Ti3Cu2NiGaAl2 (space group Amm2)
functional: BLYP
remark: doubtful: it includes the strain energy of another functional's geometry
E_form: -0.36 eV per atom

Si2N2O (space group Cmc21), +3% biaxial strain in the (001) plane
functional: r²SCAN
frequency of the lowest Γ-point optical mode (negative values denote imaginary frequencies): 197.0 1/cm
average lattice thermal conductivity at 300 K: 119.5 W/mK
average lattice thermal conductivity of the isotopically pure crystal at 300 K: 121.9 W/mK

V4CrNi (space group P4/mmm)
functional: r²SCAN
calculated VBM–CBM gap: 0.00 eV

InTi5 (space group P-6m2), 10 GPa
functional: optB88-vdW
N(E) within ~0.2 eV of EF: 0.990 states/eV per atom

defect chalcopyrite cadmium thioaluminate (space group I-4)
functional: PET-OMAD-S (machine-learned potential)
volume: 22.1 Å^3/atom
measured: volume 22.82 Å³/atom (diffraction)

Pb2Sn2TeS2Se (space group Cm)
functional: PBEsol
E_form: -0.44 eV per atom

HfSc3Co2 (space group Fmm2)
functional: r²SCAN
volume: 18.3 Å^3/atom

V2MoPd (space group P4/mmm)
functional: HSE06
elastic tensor component C13: 148.4 GPa
elastic tensor component C33: 338.8 GPa
elastic tensor component C44: 72.24 GPa
ν (Hill average): 0.373
longitudinal sound speed in the polycrystalline material: 5.840 km/s
polycrystalline shear wave velocity: 2.629 km/s

ZrNbGe2Sb2 (space group P4mm), -1% equibiaxial strain in (001)
functional: r²SCAN
strain perpendicular to the (001) plane: 0.543 %

calcium gallate (CaGa2O4) (space group Fd-3m)
functional: PET-OMAD-S (machine-learned potential)
frequency of the lowest Γ-point optical mode (negative values denote imaginary frequencies): 138.8 1/cm
average lattice thermal conductivity at 300 K: 7.154 W/mK
average lattice thermal conductivity of the isotopically pure crystal at 300 K: 7.185 W/mK

Li2InGaTe4 (space group I-4)
functional: HSE06
calculated direct gap Eg,dir: 2.430 eV

Na2CdSnCl6 (space group R3)
functional: HSE06
remark: without LO-TO splitting
ω_max(Γ): 243 1/cm

nickel gallate (NiGa2O4) (space group P-3m1)
functional: PBEsol+DMFT
calculated VBM–CBM gap: 1.50 eV
measured: NiGa2O4 (alloy, Fd-3m): band gap 3.8 eV (film, spectroscopic ellipsometry)

zinc-blende cadmium sulfide (space group F-43m), +2% [110] uniaxial strain
functional: PBEsol
calculated VBM–CBM gap: 0.91 eV
measured: unstrained CdS (zincblende, F-43m): band gap 2.4 eV (300 K, direct)

Zr3TiO8 (space group P-43m)
functional: PBEsol
E_form: -3.41 eV per atom

full-Heusler MnCo2Sn
functional: mBEEF
N(E) within ~0.2 eV of EF: 0.529 states/eV per atom
average Fermi velocity: 4.243 10⁵ m/s
spin polarization around the Fermi energy: 0.19 %
maximum site-projected spin moment: 3.525 μ_B
measured: ordered moment 3.6 μB (L2_1, for Mn)

PtNi5 (space group P-6m2), +1.5% equibiaxial strain in (0001)
functional: HSE06
remark: doubtful
frequency of the lowest Γ-point optical mode (negative values denote imaginary frequencies): 63.54 1/cm

ZnMnF6 (space group R-3)
functional: r2SCAN+rVV10
maximum site-projected spin moment: 2.574 μ_B

AsGaO2S (space group P4mm)
functional: rVV10
volume: 15.0 Å^3/atom

K4NaLi3S2Se2 (space group Fmm2)
functional: r²SCAN
remark: doubtful
mh* (harmonic average over directions): 1.280 mₑ

LaSc2O4I (space group P4/mmm)
functional: HSE06
calculated VBM–CBM gap: 2.50 eV

Na3H2F (space group P-3m1)
functional: GW (G0W0 from r2SCAN)
calculated VBM–CBM gap: 6.76 eV

scandium aluminate (ScAlO3) (space group P2_1/m), -3% equibiaxial strain in (100)
functional: r²SCAN
calculated VBM–CBM gap: 5.39 eV

Hf2GaBi3 (space group P-4m2), -4.5% equibiaxial strain in (001)
functional: r²SCAN
frequency of the lowest Γ-point optical mode (negative values denote imaginary frequencies): 65.39 1/cm